Simulation summary

We ran r²SCAN on Cu3PtMg2 (01-15) in R-3m and found that its surface energy is 1.54 J/m². We ran r2SCAN+rVV10 on ZrBaTeO6 in P312 and found that its shear modulus is 38 GPa and its Young's modulus is 101 GPa. We ran r²SCAN on Fe5Ge (31-1) in C2/m and found that its surface energy is 2.30 J/m². We ran PBEsol on YWC2 in Pnma and found that its volume is 12.7 Å³ per atom. When Ga2CuAsTe2 in Cc is calculated with HSE06, the volume is 26.1 Å³ per atom. When Gd2PI2 in P-3m1 is calculated with r2SCAN+rVV10, the largest atomic moment is 7.04 μB, the magnetisation is 0.00 T, the size of the spin polarisation at Fermi level is 0.00 % and the lead of parallel spins over the best other order is -4 meV per magnetic atom. We ran BEEF-vdW, on RPBE's structures on CoMoB (210) in Pnma and found that its adsorption energy of H by BEEF-vdW is -0.68 eV, its adsorption energy of CO by BEEF-vdW is -1.92 eV and its adsorption energy of H less that of CO by BEEF-vdW is 1.23 eV. We ran a search for surface states (r2SCAN+rVV10) on Ga2SbP in I-42d (remark: may differ on a face or cut of like energy) and found that its calculated reach of empty surface states into the gap is 0.33 eV, its calculated reach of filled surface states into the gap is 0.00 eV and its calculated part of the gap that surface states fill is 0.33 eV. When PdBa2Ge3 (010) in Fmmm is calculated with PBEsol, the work function is 1.42 eV. When AlZn2AgSe4 in I-42m is calculated with r2SCAN+rVV10, the energy of formation is -0.76 eV per atom. We ran TASK on stannite-type InZn2CuS4 and found that its calculated band gap is 1.90 eV. In experiments on RbBiS2 (R-3m), the band gap is 1.36 eV (300 K, thermal gap). When RbBiS2 in R-3m is calculated with HSE06, the calculated band gap is 2.06 eV. We ran r2SCAN+rVV10 on trisodium oxybromide antiperovskite and found that its volume is 18.4 Å³ per atom. We ran r²SCAN on barium zinc fluoride in Cmc2_1 and found that its bulk modulus is 62 GPa. When trivanadium pentoxide (01-2) in P-1 is calculated with r2SCAN+U (remark: with the H2O split), the adsorption energy of H2O on a metal or metalloid ion is -1.60 eV and the adsorption energy of H2O on a metal or metalloid ion less that of NH3 is -0.21 eV. We ran r²SCAN on Fe9ZrHf2 (01-18) in R-3m and found that its work function is 3.90 eV. When GaCu2Sr (10-14) in R-3m is calculated with PBEsol, the work function is 3.24 eV. We ran r²SCAN on Sc5Se6 in C2/m and found that its mean surface energy of the equilibrium shape is 0.502 J/m², its share of the equilibrium shape on its main form of face is 37 %, its flatness of the equilibrium shape is 1.17, its elongation of the equilibrium shape is 1.03, its sphericity of the equilibrium shape is 0.80 and its formation energy of a 5 nm particle is -1.817 eV per atom. We ran r2SCAN+rVV10, against HSE06's band edges on Pd replacing In (Pd_In) in β-indium monoselenide and found that its defect's acceptor level, above the valence-band top is 0.50 eV, its defect's deepest level, from the nearer band edge is 0.50 eV, its peak of the defect's emission is 0.42 eV and its defect's classical barrier to capture is 0.16 eV. When InZn2AgS4 in I-42m is calculated with r2SCAN+rVV10, the bulk modulus is 72 GPa. We ran PBEsol on SnGe2Si (110) in I-42d and found that its surface energy is 1.00 J/m². When GaAl3As4 in P-43m is calculated with r²SCAN, the bulk modulus is 75 GPa. When CoDy3O6 in Cmc2_1 is calculated with r²SCAN, the bulk modulus is 149 GPa. We ran r2SCAN+U on Fe2Sr3O7 in I4/mmm and found that its density is 5.41 g/cm³, its energy above competing phases is 0 meV/atom and its states at Fermi level is 0.09 per eV per atom.